Task: estimate the MACE-MPA-0 (machine-learned potential) result for LaLuSc2O6 [P-3m1] (remark: without LO-TO splitting).
Answer: highest Γ-point phonon frequency 660 cm^-1

Task: estimate the DFT-r2SCAN result for an atomically thin sheet of YCl3 (+1.5% biaxial strain in its plane) (remark: without LO-TO splitting).
Answer: highest Γ-point phonon frequency 305 cm^-1

Task: estimate the non-SCC DFTB (tight binding) result for SiO2 [Pna21] (+1.6% uniaxial strain along [001]) (remark: without LO-TO splitting).
Answer: highest Γ-point phonon frequency 1182 cm^-1
As measured, unstrained SiO2 (rutile (stishovite), P42/mnm) has a highest zone-centre phonon of 967 cm⁻¹ (Raman scattering).

Q: What does PET-OMat-S (machine-learned potential) give for half-Heusler YPtSb (+2% biaxial strain in the (001) plane) (remark: without LO-TO splitting)?
A: The highest Γ-point phonon frequency is 178 cm^-1.

Q: What does PET-OMat-S (machine-learned potential) give for Ni4N [P-43m] (remark: without LO-TO splitting)?
A: The highest Γ-point phonon frequency is 679 cm^-1.

Q: What does DFT-r2SCAN give for ordered W0.5Mo0.5O3 [Amm2] (+1% biaxial strain in the (001) plane) (remark: without LO-TO splitting)?
A: The highest Γ-point phonon frequency is 957 cm^-1.

Q: What does PET-OMat-S (machine-learned potential) give for Sr3TiMoO7 [I4mm] (remark: without LO-TO splitting)?
A: The highest Γ-point phonon frequency is 624 cm^-1.

Q: What does DFT-PBE give for Li2TaPO6 [R-3] (remark: without LO-TO splitting)?
A: The highest Γ-point phonon frequency is 904 cm^-1.

Task: estimate the DFT-PBE result for Ca3NAs [Pm-3m] (remark: without LO-TO splitting).
Answer: highest Γ-point phonon frequency 348 cm^-1

Task: estimate the GFN1-xTB (tight binding) result for GaAl2PAs2 [I-4m2] (+3% biaxial strain in the (001) plane, other dimensions held) (remark: without LO-TO splitting).
Answer: highest Γ-point phonon frequency 348 cm^-1

Q: What does PET-OMAD-S (machine-learned potential) give for Mg2PtCd [P63/mmc] (remark: without LO-TO splitting)?
A: The highest Γ-point phonon frequency is 323 cm^-1.

Task: estimate the PET-OMat-S (machine-learned potential) result for fluorite-type PtGa2 (remark: without LO-TO splitting).
Answer: highest Γ-point phonon frequency 151 cm^-1